| formula | space group | system | theory | remark | result | observed |
|---|---|---|---|---|---|---|
| GaAs | P42/mnm | - | LDA | without LO-TO splitting | highest-frequency Γ mode without LO–TO splitting 289 cm⁻¹ | GaAs (F-43m): highest zone-centre phonon 269 cm⁻¹ (far-infrared ellipsometry) |
| ordered GaSb0.5P0.5 | P-4m2 | - | r2SCAN | - | mass per unit volume 4.993 g/cm3; average distance from each atom to its closest neighbor 2.467 Å; average distance d_avg from P to the 4 nearest atoms 2.424 Å; average distance d_avg from Sb to the 4 nearest atoms 2.599 Å | - |
| Ba2SF2 | P-3m1 | - | PBEsol | - | E_f -3.20 eV atom⁻¹ | - |
| Sr2PtCoSi2 | P-4m2 | - | PBEsol | - | DOS within ~0.2 eV of EF 0.490 states/eV per atom; G_VRH 30.10 GPa; polycrystalline Young's modulus (Hill) 70.68 GPa; elastic modulus C11 112.9 GPa; elastic modulus C12 30.38 GPa; elastic modulus C13 21.18 GPa | - |
| SrAgCuGe2 | I-4m2 | - | r2SCAN | - | c-axis resistivity scaling figure of merit (ρ0λ) 10.83 10⁻¹⁶ Ω m² | - |
| CaIn4BiSb | Cm | - | PBEsol | - | average distance d_avg from Bi to the 12 nearest atoms 3.393 Å; average distance d_avg from Sb to the 12 nearest atoms 3.375 Å | - |
| K2InBr5 | C2 | - | HSEsol | - | calculated bandgap 3.84 eV | - |
| ordered Pb2BeS1.5Se1.5 | C2/m | - | r2SCAN | without LO-TO splitting | highest-frequency Γ mode without LO–TO splitting 626 cm⁻¹ | - |
| W2IrRu | P4/mmm | - | PBEsol+DMFT | - | largest long-lived d-shell local moment in the paramagnetic state 0.107 μ_B; largest instantaneous d-electron local moment 1.532 μ_B; quasiparticle mass renormalisation 1.053 | - |
| HgBeZn2S2Se2 | P2 | under +1.5% shear between [001] and [010] | PET-MAD-S 1.6 (machine-learned potential) | without LO-TO splitting | highest-frequency Γ mode without LO–TO splitting 483 cm⁻¹ | - |
| zinc-blende BP | F-43m | +2% uniaxial strain along [110], other dimensions held | PBEsol | - | strain energy 5.513 meV per atom; uniaxial tensile stress (negative in compression) 7.565 GPa | - |
| Sc4InN5 | Immm | - | PBEsol | - | calculated Eg^dir 0.718 eV | - |
| BaSrSeSO8 | P3m1 | +1% biaxial strain in the (10-10) plane | PBEsol | - | volume 17.8 Å3/atom | - |
| Sr3CoO6 | C2/m | - | r2SCAN | - | Sr-site bond distance averaged over the first neighbor shell 2.666 Å | - |
| La3SnO | Pm-3m | (001) plane strained biaxially by +0.8% | PBEsol | - | calculated bandgap 0.00 eV | - |
| GaAlN2 | P4/mmm | +2% biaxial strain in the (100) plane | PET-MAD-S 1.6 (machine-learned potential) | - | strain energy 13.39 meV per atom; mean in-plane normal stress in the tension-positive convention 11.89 GPa | - |